{"compound": "Cu5 La1", "space_group": "F-43m", "method": "r2SCAN-L", "formation energy [eV atom⁻¹]": -0.1, "measured": "Cu5 La1 (P6/mmm): formation enthalpy = -75.7 kJ/mol (298 K)"}
{"compound": "Ga3 Y1", "space_group": "Pm-3m", "method": "DFT (r2SCAN)", "remark": "without LO-TO splitting", "ω_max(Γ) [cm-1]": 212}
{"compound": "Hf3 Ti3 V2", "space_group": "Immm", "system": "P = 8 GPa", "method": "DFT (r2SCAN)", "a-axis lattice constant [Å]": 3.254, "cell parameter along the b axis [Å]": 4.516, "c-axis lattice parameter [Å]": 18.41, "crystal density [g/cm3]": 9.587, "average nearest-neighbor distance [Å]": 2.661, "minimum first-shell distance around Ti [Å]": 2.575}
{"compound": "Fe1 Ga1 N1 V2", "space_group": "P4/mmm", "method": "DFT (r2SCAN)", "average DOS within approximately ±0.2 eV of the Fermi level [states/eV per atom]": 0.680, "spin polarisation in the vicinity of the Fermi level [%]": -28.50, "maximum local spin moment [μ_B]": 2.293}
{"compound": "B-Ta2O5", "space_group": "C2/c", "method": "CHGNet 0.3.0 (machine-learned potential)", "atomic volume [Å^3/atom]": 12, "measured": "Ta2O5 (Pmmm): volume = 12.73 Å³/atom (diffraction)"}
{"compound": "Co2 Ni2 Pd1 Pt5", "space_group": "P2/m", "system": "uniaxial strain ε = -2% along [100]", "method": "LDA+SOC", "net spin moment [μB/atom]": 0.6}
{"compound": "WCu2Zn", "space_group": "P4/mmm", "method": "PET-OMat-S (machine-learned potential)", "softest optical mode frequency at q = 0 (negative if unstable) [cm-1]": 109.7}
{"compound": "Ba1 Ir1 O6 Rh1", "space_group": "P312", "method": "r2SCAN-L", "average DOS within approximately ±0.4 eV of the Fermi level [states/eV per atom]": 0.613}
{"compound": "Ga1 In1 P2", "space_group": "P3m1", "system": "biaxially strained by -1.5% in the (0001) plane", "method": "WC", "theoretical direct band gap [eV]": 0.600, "measured": "unstrained Ga1 In1 P2 (alloy, F-43m): band gap = 1.9 eV (295 K)"}
{"compound": "C14H4Te12", "space_group": "P21", "method": "rev-vdW-DF2", "remark": "doubtful", "electron effective mass m* [m_e]": 7.53}
{"compound": "Hf1 S4 Se2 Sn3 Te2", "space_group": "Cm", "system": "biaxially strained by -0.8% in the (001) plane", "method": "r2SCAN+D3(BJ)", "distance from Sn to its farthest first-shell neighbor [Å]": 2.890, "perpendicular strain ε⊥ along the (001) normal [%]": 0.394}
{"compound": "Au4 In3 Sn3", "space_group": "P3m1", "method": "DFT (r2SCAN)", "atomic volume [Å^3/atom]": 24}
{"compound": "Ag1 Al1 In1 Li1 S4", "space_group": "I-4", "method": "DFT-PBEsol", "bulk modulus K [GPa]": 53}
{"compound": "Ni3 Pd1 Pt2", "space_group": "P3m1", "method": "hybrid DFT (HSE06)", "formation energy [eV atom⁻¹]": -0.2}
{"compound": "LaY5Bi6", "space_group": "C2/m", "system": "-2.4% uniaxial strain along [100], other dimensions held", "method": "DFT-PBEsol", "average DOS within approximately ±0.4 eV of the Fermi level [states/eV per atom]": 0.181, "E(ε) − E(0) [meV per atom]": 5.822, "axial stress under uniaxial loading (tensile positive) [GPa]": -2.517}
{"compound": "F6 H8 N2 Ti1", "space_group": "P-3m1", "method": "SevenNet-l3i5+D3(BJ) (machine-learned potential)", "atomic volume [Å^3/atom]": 8, "measured": "volume = 8.39 Å³/atom (diffraction)"}